First-principles data

DFT-PBEsol run on Hf2Si3C5 in I-4m2 finished: energy of formation = -0.11 eV/atom
r2SCAN+D4 run on Sb2S3 in P2_1/m finished: calculated smallest direct gap = 1.236 eV; vs observed: Sb2S3 (Pnma): smallest direct gap 1.72 eV (single crystal, direct, optical absorption)
HISS+SOC run on CAtN in R3m finished: calculated smallest direct gap = 4.680 eV, hole mass (harmonic mean over directions) = 0.817 m_e
PBEsol+U+SOC run on YUO4 in P4/mmm (remark: doubtful) finished: density of states within about 0.2 eV of the Fermi level = 0.186 states/eV per atom
WC run on MnAu2Ga in Pmmm finished: density of states within about 0.4 eV of the Fermi level = 0.494 states/eV per atom, largest spin moment on one atom = 3.562 μB
PBEsol+DMFT run on NbNi7 in Fm-3m finished: largest lasting moment of a d shell in the paramagnet = 0.355 μB, largest instantaneous moment of a d shell = 1.743 μB, mass enhancement of the quasiparticles = 1.770
DFT (r2SCAN) run on Mo2S3 in P2_1/m, uniaxial strain ∥ [010]: +1% finished: longest distance from S to its first shell of neighbours = 2.690 Å
DFT (r2SCAN) run on Re2Co2Pd2GaAl in P-4m2 finished: density of states within about 0.2 eV of the Fermi level = 0.538 states/eV per atom, spin polarisation near the Fermi level = -4.44 %, largest spin moment on one atom = 1.548 μB
DFT-PBEsol run on Fe4CoIn5 in P4/mmm (remark: doubtful) finished: net moment = 0.75 μB/atom
rVV10 run on C6Cl2N2S4 in P2_1/c, under 2 GPa finished: volume = 15.1 Å³/atom; vs observed: C6Cl2N2S4 (P21/c) at ambient pressure: volume 16.90 Å³/atom (293 K, diffraction)
PBEsol+SOC run on rutile VO2 in P4_2/mnm finished: density of states within about 0.2 eV of the Fermi level = 0.511 states/eV per atom, largest spin moment on one atom = 1.037 μB, largest orbital moment on one atom, in size = 0.025 μB
hybrid DFT (HSE06) run on TiGeO4 in I-4m2 finished: onset of strong absorption (10 per μm) = 4.604 eV, reflectance at 589 nm = 12.98 %, refractive index at 589 nm = 2.126, extinction coefficient at 589 nm = 0.000, refractive index at 193 nm = 2.046, extinction coefficient at 193 nm = 1.035
DFT (r2SCAN) run on InGaSe2 in P4/mmm finished: lattice constant a = 4.028 Å, lattice constant c = 5.670 Å, density = 6.183 g/cm³, mean distance to the nearest neighbour = 2.835 Å
MACE-MPA-0 (machine-learned potential) run on Mg3CoO4 in Cmmm (remark: without LO-TO splitting) finished: top optical phonon = 517 cm-1
non-SCC DFTB (tight binding) run on moganite (SiO2), +4.5% [010]/[001] shear strain finished: energy relative to the unstrained cell = 0.040 meV/atom, shear stress = 0.037 GPa
DFT (LDA) run on Nb2CoAl4 in Cm (remark: doubtful: it includes the strain energy of another functional's geometry) finished: energy of formation = -0.23 eV/atom